formula, space group, system, method, remark, result, observed
Ta3Re4Si, Pmmm, on the lattice of V3Re4Si, DFT (PBEsol), -, "near-Fermi-level density of states (DOS, window half-width ≈ 0.2 eV) 0.456 states/eV per atom", -
Ir₃AgNiRh, "Amm2, no. 38", -, BEEF-vdW, -, "near-Fermi-level density of states (DOS, window half-width ≈ 0.2 eV) 1.503 states/eV per atom", -
Zr2AuNiCu2In2, P-4m2, -, DFT-LDA, -, "near-Fermi-level density of states (DOS, window half-width ≈ 0.2 eV) 0.238 states/eV per atom", -
TiZrN₂, "C2/m, no. 12", -1.5% uniaxial strain along [100], r2SCAN meta-GGA, -, "near-Fermi-level density of states (DOS, window half-width ≈ 0.2 eV) 0.393 states/eV per atom; energy difference ΔE with respect to the unstrained lattice 2.931 meV atom⁻¹; uniaxial stress σ (positive in tension) -5.618 GPa", -
OsRb₃Se₄, "I4/mmm, no. 139", -, SCAN+rVV10, -, "near-Fermi-level density of states (DOS, window half-width ≈ 0.2 eV) 0.384 states/eV per atom; spin polarisation of the electronic states near the Fermi level 5.26 %; maximum local spin moment 1.076 μ_B", -
Co₂YGe₂, "I4/mmm, no. 139", -, r2SCAN meta-GGA, -, "near-Fermi-level density of states (DOS, window half-width ≈ 0.2 eV) 0.517 states/eV per atom", -
Fe3Si, Fm-3m, -, r2SCAN+SOC, -, "near-Fermi-level density of states (DOS, window half-width ≈ 0.2 eV) 0.732 states/eV per atom; maximum local spin moment 2.605 μ_B; maximum absolute local orbital moment 0.049 μ_B", ordered moment = 1.2 μB (for Fe)
SiTe₂, "I4/mcm, no. 140", at 4.5 GPa, HSE06 hybrid DFT, -, "near-Fermi-level density of states (DOS, window half-width ≈ 0.2 eV) 0.237 states/eV per atom", -
Na2Nb2SeS5, Cm, -, r2SCAN meta-GGA, -, "near-Fermi-level density of states (DOS, window half-width ≈ 0.2 eV) 0.116 states/eV per atom", -
ZrTiSSe3, Pm, "+1.5% uniaxial strain along [001], other dimensions held", DFT-LDA, -, "near-Fermi-level density of states (DOS, window half-width ≈ 0.2 eV) 0.152 states/eV per atom", -
CoPd7, I4/mmm, -, r2SCAN meta-GGA, -, "near-Fermi-level density of states (DOS, window half-width ≈ 0.2 eV) 1.069 states/eV per atom; spin polarisation of the electronic states near the Fermi level -44.73 %; maximum local spin moment 2.304 μ_B", -
β-Cr2N, P-31m, -, vdW-DF-cx, -, "near-Fermi-level density of states (DOS, window half-width ≈ 0.2 eV) 1.024 states/eV per atom", -
GaInSSe₂, "P3m1, no. 156", on the lattice of InSbSSe2, optB88-vdW, -, "near-Fermi-level density of states (DOS, window half-width ≈ 0.2 eV) 0.237 states/eV per atom", -
Mo₅W₄Ta, "P4/mmm, no. 123", -, BLYP, "doubtful: the k-mesh, or the interpolation on it, may be too coarse", "near-Fermi-level density of states (DOS, window half-width ≈ 0.2 eV) 0.637 states/eV per atom", -
BaPdIrSi2, I-4m2, -, r2SCAN meta-GGA, -, "near-Fermi-level density of states (DOS, window half-width ≈ 0.2 eV) 0.525 states/eV per atom", -
Sr4In3Al, Pmm2, +1.2% shear strain between [100] and [001], DFT (PBEsol), -, "near-Fermi-level density of states (DOS, window half-width ≈ 0.2 eV) 0.567 states/eV per atom; energy difference ΔE with respect to the unstrained lattice 0.170 meV atom⁻¹; shear stress component 0.126 GPa", -
Ga₂Au₂C₃, "R3m, no. 160", on the lattice of Au2Al2C3, r2SCAN meta-GGA, -, "near-Fermi-level density of states (DOS, window half-width ≈ 0.2 eV) 0.349 states/eV per atom", -
Zn₂MgBa, "R3m, no. 160", +2% uniaxial strain along [0001], DFT-LDA, -, "near-Fermi-level density of states (DOS, window half-width ≈ 0.2 eV) 0.718 states/eV per atom; mean carrier speed at the Fermi energy 4.099 10⁵ m/s; energy difference ΔE with respect to the unstrained lattice 1.160 meV atom⁻¹; uniaxial stress σ (positive in tension) 0.815 GPa", -
PdPt₇, "Fm3̄m, no. 225", -, revTPSS, -, "near-Fermi-level density of states (DOS, window half-width ≈ 0.2 eV) 1.879 states/eV per atom", -
B1 TiC, -, "+1% uniaxial strain along [110], other dimensions held", HSE06 hybrid DFT, -, "near-Fermi-level density of states (DOS, window half-width ≈ 0.2 eV) 0.093 states/eV per atom", -
Cr2MoCo5, Cmmm, -, r2SCAN+rVV10, -, "near-Fermi-level density of states (DOS, window half-width ≈ 0.2 eV) 1.109 states/eV per atom", -
WMo2Ni, R-3m, -, DFT (PBEsol), -, "near-Fermi-level density of states (DOS, window half-width ≈ 0.2 eV) 0.928 states/eV per atom; mean carrier speed at the Fermi energy 4.296 10⁵ m/s", -
RhSr₂RaO₅, "Immm, no. 71", -, OFR2, "doubtful: the average over energy may be far from the value at the Fermi level itself, and can even change the other way", "near-Fermi-level density of states (DOS, window half-width ≈ 0.2 eV) 0.511 states/eV per atom", -
YPt2Sn, P63/mmc, +3% uniaxial strain along [1-100], WC, -, "near-Fermi-level density of states (DOS, window half-width ≈ 0.2 eV) 0.459 states/eV per atom", -